{"formula": "Cd₃Cu", "sg": "Pm3̄m", "xc": "r2SCAN meta-GGA", "C44 [GPa]": 16.82, "Hill-averaged Poisson ratio": 0.403, "v_L (polycrystal) [km/s]": 3.261, "transverse acoustic velocity v_T in polycrystalline form [km/s]": 1.317, "Θ_D (elastic) [K]": 168.4}
{"formula": "wolfram", "sg": "Im3̄m", "xc": "DFT (PBEsol)", "C44 [GPa]": 150.2, "Hill-averaged Poisson ratio": 0.293, "v_L (polycrystal) [km/s]": 5.245, "transverse acoustic velocity v_T in polycrystalline form [km/s]": 2.837, "Θ_D (elastic) [K]": 376.2, "lab value": "C44 151 GPa (bcc, single crystal, 298 K), Poisson's ratio 0.28 (bulk), longitudinal speed of sound 5.41 km/s (bulk (plate) velocity, drawn), transverse speed of sound 2890 m/s (298 K, annealed), Debye temperature 310 K (bcc, mean value)"}
{"formula": "Hf5S8Se2", "sg": "P-3m1", "xc": "PET-OMat-S+D3(BJ) (machine-learned potential)", "C44 [GPa]": 14.25, "Hill-averaged Poisson ratio": 0.220}
{"formula": "rock-salt zirconium(III) nitride", "sg": "Fm3̄m", "xc": "DFT (PBEsol)", "C44 [GPa]": 124.0, "Hill-averaged Poisson ratio": 0.250, "v_L (polycrystal) [km/s]": 8.104, "transverse acoustic velocity v_T in polycrystalline form [km/s]": 4.679, "Θ_D (elastic) [K]": 679.1, "lab value": "C44 138 GPa (rock salt), Poisson's ratio 0.25, Debye temperature 515 K (calorimetric)"}
{"formula": "Ti3InO6", "sg": "R3", "xc": "SevenNet-l3i5 (machine-learned potential)", "C44 [GPa]": 39.76}
{"formula": "ordered Cd₀.₅Hg₀.₅S₀.₅Te₀.₅", "sg": "P3m1", "xc": "PET-OMat-S (machine-learned potential)", "C44 [GPa]": 6.37, "Hill-averaged Poisson ratio": 0.403, "v_L (polycrystal) [km/s]": 2.834, "transverse acoustic velocity v_T in polycrystalline form [km/s]": 1.141, "Θ_D (elastic) [K]": 121.8}
{"formula": "Au₁₀YK", "sg": "P6/mmm", "xc": "PET-OMAD-S (machine-learned potential)", "C44 [GPa]": 23.87}
{"formula": "dititanium nitride", "sg": "P3̄m1", "xc": "SevenNet-0 (machine-learned potential)", "remark": "doubtful: the cell is unstable against strain in DFT", "C44 [GPa]": 41.56, "Hill-averaged Poisson ratio": 0.277, "v_L (polycrystal) [km/s]": 6.628, "transverse acoustic velocity v_T in polycrystalline form [km/s]": 3.682, "Θ_D (elastic) [K]": 527.6}
{"formula": "copper", "sg": "Fm3̄m", "xc": "r2SCAN meta-GGA", "C44 [GPa]": 92.12, "Hill-averaged Poisson ratio": 0.343, "v_L (polycrystal) [km/s]": 5.113, "transverse acoustic velocity v_T in polycrystalline form [km/s]": 2.502, "Θ_D (elastic) [K]": 371.5, "lab value": "C44 75.4 GPa (cubic, single crystal, 298 K), Poisson's ratio 0.33 (fcc, approximate), longitudinal speed of sound 4.76 km/s (polycrystal, 295 K), transverse speed of sound 2325 m/s, or 2.325 km/s (293 K), Debye temperature 343 K (compiled low-temperature limit)"}
{"formula": "BiSbSe₂Te", "sg": "R3m", "xc": "PET-OMAD-S+D3(BJ) (machine-learned potential)", "C44 [GPa]": 40.60}
{"formula": "zinc-blende copper monoxide", "xc": "r2SCAN meta-GGA", "C44 [GPa]": 35.83, "Hill-averaged Poisson ratio": 0.444, "lab value": "CuO (C2/c): Poisson's ratio 0.31 (polycrystal, measured elastic data extrapolated to full density)"}
{"formula": "B2 CuSc", "sg": "Pm3̄m", "xc": "DFT (PBEsol)", "C44 [GPa]": 53.03, "Hill-averaged Poisson ratio": 0.307, "v_L (polycrystal) [km/s]": 5.364, "transverse acoustic velocity v_T in polycrystalline form [km/s]": 2.828, "Θ_D (elastic) [K]": 369.6}
{"formula": "Bi₂SbSe₃", "sg": "P3m1", "xc": "DFT-LDA", "C44 [GPa]": 35.63}
{"formula": "ZrMoCN", "sg": "P3m1", "xc": "PET-MAD-S 1.6 (machine-learned potential)", "C44 [GPa]": 173.9, "Hill-averaged Poisson ratio": 0.222, "v_L (polycrystal) [km/s]": 7.855, "transverse acoustic velocity v_T in polycrystalline form [km/s]": 4.697, "Θ_D (elastic) [K]": 681.0}
{"formula": "HgBaS₂", "sg": "R3̄m", "xc": "r2SCAN meta-GGA", "C44 [GPa]": 0.16}
{"formula": "TiZr₂Ba₃O₉", "sg": "P4/mmm", "xc": "MACE-MPA-0 (machine-learned potential)", "C44 [GPa]": 85.24, "Hill-averaged Poisson ratio": 0.255, "v_L (polycrystal) [km/s]": 6.795, "transverse acoustic velocity v_T in polycrystalline form [km/s]": 3.896, "Θ_D (elastic) [K]": 526.1}
{"formula": "B5P2As2Sb", "sg": "I-4m2", "xc": "GFN1-xTB (tight binding)", "C44 [GPa]": 134.9, "Hill-averaged Poisson ratio": 0.194, "calculated Vickers hardness (empirical relation) [GPa]": 17.77, "v_L (polycrystal) [km/s]": 7.982, "transverse acoustic velocity v_T in polycrystalline form [km/s]": 4.920, "Θ_D (elastic) [K]": 683.2}
{"formula": "ordered Cs₀.₅Na₀.₅Cl", "sg": "R3̄m", "xc": "PET-OMAD-S (machine-learned potential)", "C44 [GPa]": 13.54}
{"formula": "Ru₂NbTi", "sg": "P4/mmm", "xc": "PET-MAD-S 1.6 (machine-learned potential)", "C44 [GPa]": 73.28}
{"formula": "Al₂Nb₈C₃N₃", "sg": "P3̄m1", "xc": "MACE-MPA-0 (machine-learned potential)", "C44 [GPa]": 115.0}
{"formula": "MoSiC₂", "sg": "P4̄m2", "xc": "PET-OMat-S (machine-learned potential)", "C44 [GPa]": 55.26}
{"formula": "NbTaCN", "sg": "P3m1", "xc": "PET-OMat-S (machine-learned potential)", "C44 [GPa]": 153.7, "Hill-averaged Poisson ratio": 0.292, "v_L (polycrystal) [km/s]": 6.526, "transverse acoustic velocity v_T in polycrystalline form [km/s]": 3.536, "Θ_D (elastic) [K]": 521.1}
{"formula": "PbLi₃", "sg": "Fm3̄m", "xc": "PW91", "C44 [GPa]": 31.86, "Hill-averaged Poisson ratio": 0.237}
{"formula": "bcc molybdenum", "xc": "DFT (PBE)", "C44 [GPa]": 98.75, "lab value": "C44 109.2 GPa (single crystal, 273 K)"}
{"formula": "InGa3N4", "sg": "P3m1", "xc": "PET-OMat-S (machine-learned potential)", "C44 [GPa]": 73.06, "Hill-averaged Poisson ratio": 0.254, "calculated Vickers hardness (empirical relation) [GPa]": 13.03, "v_L (polycrystal) [km/s]": 6.521, "transverse acoustic velocity v_T in polycrystalline form [km/s]": 3.743, "Θ_D (elastic) [K]": 529.0}
{"formula": "B3PAsSb", "sg": "P3m1", "xc": "MACE-MPA-0 (machine-learned potential)", "C44 [GPa]": 56.47, "Hill-averaged Poisson ratio": 0.308, "calculated Vickers hardness (empirical relation) [GPa]": 9.608, "v_L (polycrystal) [km/s]": 6.841, "transverse acoustic velocity v_T in polycrystalline form [km/s]": 3.600, "Θ_D (elastic) [K]": 489.7}
{"formula": "ZnTiI6", "sg": "R-3", "xc": "PET-MAD-S 1.6 (machine-learned potential)", "C44 [GPa]": 11.71, "Hill-averaged Poisson ratio": 0.278, "v_L (polycrystal) [km/s]": 2.788, "transverse acoustic velocity v_T in polycrystalline form [km/s]": 1.547, "Θ_D (elastic) [K]": 158.7}
{"formula": "w-boron nitride", "sg": "P6₃mc", "xc": "PET-MAD-S 1.6+D3(BJ) (machine-learned potential)", "C44 [GPa]": 319.6, "Hill-averaged Poisson ratio": 0.116, "calculated Vickers hardness (empirical relation) [GPa]": 57.54, "v_L (polycrystal) [km/s]": 15.78, "transverse acoustic velocity v_T in polycrystalline form [km/s]": 10.40, "Θ_D (elastic) [K]": 1881, "lab value": "Knoop hardness 33.3 GPa (Knoop microhardness), longitudinal speed of sound 16 km/s (wurtzite, orientational average, inelastic X-ray scattering), transverse speed of sound 11450 m/s, or 11.45 km/s (wurtzite, orientational average, inelastic X-ray scattering), Debye temperature 1460 K (w-BN (wurtzite)); BN (cubic, F-43m): Poisson's ratio 0.121 (298 K, isotropic aggregate average from single-crystal elastic constants)"}
{"formula": "SnSi3", "sg": "P3m1", "xc": "DFT-LDA", "C44 [GPa]": 39.89, "Hill-averaged Poisson ratio": 0.243, "calculated Vickers hardness (empirical relation) [GPa]": 7.303, "v_L (polycrystal) [km/s]": 6.177, "transverse acoustic velocity v_T in polycrystalline form [km/s]": 3.599, "Θ_D (elastic) [K]": 420.6}
{"formula": "Al₉CuAg₂", "sg": "P4/mmm", "xc": "EAM (force field)", "C44 [GPa]": 37.30, "Hill-averaged Poisson ratio": 0.357, "v_L (polycrystal) [km/s]": 5.650, "transverse acoustic velocity v_T in polycrystalline form [km/s]": 2.664, "Θ_D (elastic) [K]": 351.9}
{"formula": "SnCsClBr₂", "sg": "P4/mmm", "xc": "MACE-MPA-0+D3(BJ) (machine-learned potential)", "C44 [GPa]": 7.28}
{"formula": "NbHfC₂", "sg": "P6̄m2", "xc": "MACE-MPA-0 (machine-learned potential)", "C44 [GPa]": 107.6}